C3H5BrN2O (P21/c): theory against experiment

Volume. Calculations give 10.92 Å³/atom with r2SCAN+rVV10. In the lab it is 11.36 Å³/atom (173 K, diffraction).